vdW-DF-cx predicts that NaLiBi2F12 (space group R-3m) has a calculated E_gap of 2.50 eV.

GGA-PBEsol predicts that HfTiTa2Si8 (space group Pm) (-1.2% (001) biaxial strain) has a calculated E_gap of 0.00 eV.

GGA-PBE gives α-quartz GeO2 (space group P3_221) (+1.2% (0001) biaxial strain) a calculated E_gap of 3.18 eV. Experiment gives unstrained GeO2 (hexagonal, quartz type, P3121) a band gap of 6.6 eV.

GGA-PBE gives Ti2Nb3VN6 (space group Cm) (-3% (001) biaxial strain) a calculated E_gap of 0.00 eV.

PBE+D3 predicts that perovskite KZnF3 (space group Pm-3m) (uniaxially strained by -2% along [001]) has a calculated E_gap of 3.67 eV.

GGA-PBEsol gives In8PAs7 (space group I-42m) (+1.5% (110) biaxial strain) a calculated E_gap of 0.00 eV.

rev-vdW-DF2 gives Sn3Ge5Se7Te (space group Pm) a calculated E_gap of 0.54 eV.

GGA-PBE predicts that a 2D slab of Mg2SiSe6S has a calculated E_gap of 1.39 eV.

WC predicts that CdGeNSb (space group P3m1) (at the lattice parameters of CdTiNSb) has a calculated E_gap of 0.00 eV.

DFT-LDA gives Ge2SSe (space group Pmn2_1) (+2.4% (010) biaxial strain) a calculated E_gap of 1.03 eV. When unstrained Ge2SSe (alloy, Pnma) is measured, the band gap is 1.28 eV (optical absorption).

DFT-LDA gives Ga2Sb2SeTe5 (space group Cm) a calculated E_gap of 0.00 eV.

r²SCAN predicts that Cd4S3Se (space group Amm2) (+3% axial strain along [010] at fixed cross-section) has a calculated E_gap of 1.11 eV.

GW (G0W0@PBE) predicts that 4H-GeC (space group P6_3mc) (-1% (0001) biaxial strain) has a calculated E_gap of 2.79 eV.

BLYP gives ZrNbSiGe (space group Pmmm) a calculated E_gap of 0.00 eV.

LAK gives RbNiFeAs2 (space group I-4m2) (at the lattice parameters of KNiFeAs2) a calculated E_gap of 0.00 eV.

r²SCAN predicts that a sheet of Mg3Pb2SiCl18 has a calculated E_gap of 2.02 eV.

GGA-PBE gives Ba2SrTi3O9 (space group Cmmm) (+0.5% (001) biaxial strain) a calculated E_gap of 1.74 eV.

GW (G0W0@PBE) gives MgZnO2 (space group I-42d) (+1% (100) biaxial strain) a calculated E_gap of 3.80 eV. In experiments on MgZnO2 (alloy, P63mc), the band gap is 4.5 eV (film).

HSE06@PBE predicts that InTe (space group P63/mmc) (+1.6% uniaxial strain along [11-20], other dimensions held) has a calculated E_gap of 0.64 eV. Experiment gives InTe (P63/mmc) a band gap of 2.1 eV (film, 1 layer, scanning tunnelling spectroscopy).

GGA-PBE predicts that PtCoTe2 (space group R-3m) has a calculated E_gap of 0.00 eV.

HSE predicts that HfZrTiTe6 (space group R3) has a calculated E_gap of 0.00 eV.

HSE06@PBE predicts that MgTa2O6 (space group P42/mnm) has a calculated E_gap of 4.71 eV. In experiments on MgTa2O6 (P42/mnm), the band gap is 4.28 eV (absorption edge in optical transmission).

GGA-PBE gives Pb2HfZrO6 (space group I4/m) (at the lattice parameters of Pb2HfTiO6) a calculated E_gap of 2.02 eV.

LDA (VWN) predicts that TlPbI3 (space group Pm-3m) has a calculated E_gap of 1.07 eV. In experiments on TlPbI3 (Cmcm), the band gap is 2.3 eV (indirect).

GGA-PBE gives Pt2Ni2GeSi3 (space group Pm) (+1.6% (001) biaxial strain) a calculated E_gap of 0.00 eV.

GGA-PBEsol gives CoB (space group Pnma) (uniaxially strained by -2.4% along [100]) a calculated E_gap of 0.00 eV. Experimentally, unstrained CoB (Pnma) has a band gap of 0 eV (a metal, no gap).

DFT-LDA predicts that a 2D slab of Ga4Te2SeS has a calculated E_gap of 1.49 eV.

GLLB-SC predicts that Cd3Zn3STe5 (space group Cm) (-1.5% (001) biaxial strain) has a calculated E_gap of 1.31 eV.

GGA-PBE predicts that InAs (space group Fm-3m) (at the lattice parameters of InSb) has a calculated E_gap of 0.00 eV. In the lab, unstrained InAs (F-43m) shows a band gap of 0.35 eV (298 K).

SCAN gives InY2AlN4 (space group P-4m2) a calculated E_gap of 0.49 eV.

r²SCAN gives Cu2MnSn (space group Cmcm) (-0.75% biaxial strain in the (100) plane) a calculated E_gap of 0.00 eV.

HSE06@PBE gives InAl3N4 (space group Cm) (uniaxially strained by -1.5% along [010]) a calculated E_gap of 3.42 eV.